Computed values

Within DFT-HSE06, neutral lithium at an interstitial site in Al6N2P3As (Cm) (supercell of 36 atoms) is found to have a calculated widest gap near the Fermi level of 1.173 eV and a calculated gap between filled and empty levels of 0.000 eV.

Within DFT-HSE06, a tellurium atom occupying a sulfur lattice site in RbTlS2O8 (R32) (on 1 of 8 sublattice sites) is found to have a calculated widest gap near the Fermi level of 3.647 eV and a calculated gap between filled and empty levels of 3.647 eV.

A gold atom occupying an yttrium lattice site (site 4 of 4) in Ba3Y4O9 (R3) (dopant: Au, 6.25%) was studied in DFT-HSE06 (remark: doubtful), where its calculated widest gap near the Fermi level equals 2.323 eV. In experiments on undoped Ba3Y4O9 (R3), the band gap is 5.59 eV (powder, diffuse reflectance).

Within DFT-r2SCAN, Sr4PbS5 (I4/mmm) is found to have a calculated widest gap near the Fermi level of 1.747 eV and a calculated gap between filled and empty levels of 1.747 eV.

Mn substituting for Si (site 3 of 3) in 6H-SiC (P63mc) (1 in 24) was studied in DFT (LDA), where its calculated widest gap near the Fermi level equals 0.611 eV and its calculated gap between filled and empty levels equals 0.000 eV. Experiment gives undoped SiC (6H, P63mc) a band gap of 3.0 eV (indirect).

Within DD-RSH-CAM, BeAg2SnS4 (I-4) is found to have a calculated widest gap near the Fermi level of 2.468 eV and a calculated gap between filled and empty levels of 2.468 eV.

A neutral vacant oxygen site (site 2 of 7) in BaCuP2O7 (P-1) (supercell of 44 atoms) was studied in DD-r2SCANH, where its calculated widest gap near the Fermi level equals 4.274 eV, its calculated gap between filled and empty levels equals 4.274 eV, its net spin moment of the cell equals 4 μB and its largest spin moment on one atom equals 0.845 μB.

A neutral N vacancy (site 2 of 4) in Y2Sc4AlN7 (R-3m) (42-atom cell) was studied in DFT-HSE06, where its calculated widest gap near the Fermi level equals 0.727 eV and its calculated gap between filled and empty levels equals 0.000 eV.

MgGaAlO4 (C2/m) was studied in DFT-HSE06, where its calculated widest gap near the Fermi level equals 5.626 eV and its calculated gap between filled and empty levels equals 5.626 eV.

MgCdZn2Se4 (I-42m) was studied in DFT-HSE06, where its calculated widest gap near the Fermi level equals 2.349 eV and its calculated gap between filled and empty levels equals 2.349 eV.

Within LC-ωPBE, Mg2Sn2GeO8 (C2/m) is found to have a calculated widest gap near the Fermi level of 9.758 eV and a calculated gap between filled and empty levels of 9.758 eV.

BaZrO3 (R-3c) was studied in DSH, where its calculated widest gap near the Fermi level equals 5.885 eV and its calculated gap between filled and empty levels equals 5.885 eV. As measured, BaZrO3 (cubic perovskite, Pm-3m) has a band gap of 4.76 eV (UV-visible transmittance).

A neutral Ba vacancy in Ba2LuBiO6 (Fm-3m) (30-atom cell) was studied in DD-r2SCANH (remark: doubtful: the run may have ended in a false, metastable or unconverged electronic or spin state), where its calculated widest gap near the Fermi level equals 2.726 eV, its calculated gap between filled and empty levels equals 0.000 eV and its largest spin moment on one atom equals 0.234 μB.

Within DFT-HSE06, Be3Zn3SeTe5 (P3m1) is found to have a calculated widest gap near the Fermi level of 1.936 eV and a calculated gap between filled and empty levels of 1.936 eV.

Within r2SCAN+D3(BJ)-ATM, a bismuth atom occupying a germanium lattice site in wurtz-stannite Ag2CdGeS4 (on 1 of 4 sublattice sites) is found to have a calculated widest gap near the Fermi level of 0.915 eV and a calculated gap between filled and empty levels of 0.124 eV. In the lab, undoped Ag2CdGeS4 (orthorhombic, Pna2_1, Pna21) shows a band gap of 2.32 eV.

Within DFT-HSE06, SrFeO6I (P312) (remark: not the ground state; doubtful: two programs disagree under PBEsol) is found to have a calculated widest gap near the Fermi level of 3.120 eV.